DFT results

With DFT-PBEsol, we obtain for C₈PbSi₇ in Pm, no. 6 (remark: doubtful) a static relative permittivity of 11.8.
Calculations on O₃SrZr in Pm-3m, no. 221 (using the SrTiO₃ cell parameters) with DFT-PBEsol yield a frequency of the lowest Γ-point optical mode (negative values denote imaginary frequencies) of -193.4 cm-1.
Calculations on CdCl₈K₆ in Fm-3m, no. 225 with PET-MAD-S 1.6 (machine-learned potential) yield a bulk modulus K of 18 GPa.
With TPSS, we obtain for cubic perovskite O₃SrTi (at a pressure of 2 GPa) an average electron effective mass of 0.56 m_e. Measurements on O3SrTi (Pm-3m) find an electron mass of 1.5 mₑ (a cyclotron mass, at a low temperature, by quantum oscillations, on electron-doped single crystals).
Calculations on CaNiO₆Si₂ clinopyroxene (+2% uniaxial deformation along [001]) with DFT-PBE yield a maximum first-shell Si–neighbour separation r_max of 1.704 Å and an average strain perpendicular to the loading direction of -0.402 %.
With SevenNet-l3i5 (machine-learned potential), we obtain for rhombohedral LaGaO3 in R-3c an energy relative to the Pm-3m phase of -55.34 meV atom⁻¹.
Calculations on OsFeSb3As in Pm (+3% uniaxial strain along [010]) with DFT-PBEsol yield a maximum first-shell As–neighbour separation r_max of 2.778 Å and an average strain perpendicular to the loading direction of -0.561 %.
With MACE-MPA-0 (machine-learned potential), we obtain for TlGaPAs in Pmm2 a V/N of 25.7 Å³/atom.
Calculations on ordered Hf₀.₅Zr₀.₅F₄ in C222, no. 21 with DFT (LDA) yield a formation enthalpy of -4.10 eV/atom.
Calculations on Sc4GeO8 in C2/m with LAK (remark: doubtful: it includes the strain energy of another functional's geometry) yield a formation enthalpy of -3.32 eV/atom.
Calculations on C₂CrMo in P6₃/mmc, no. 194 (biaxially strained by +1% in the (0001) plane) with LAK (remark: doubtful: the average over energy may be far from the value at the Fermi level itself, and can even change the other way) yield an average DOS within approximately ±0.2 eV of the Fermi level of 0.297 states/eV per atom.
With SevenNet-0 (machine-learned potential), we obtain for In₂LiRu in Fm-3m, no. 225 (biaxially strained by +4.5% in the (110) plane) a frequency of the lowest Γ-point optical mode (negative values denote imaginary frequencies) of 21.45 cm-1.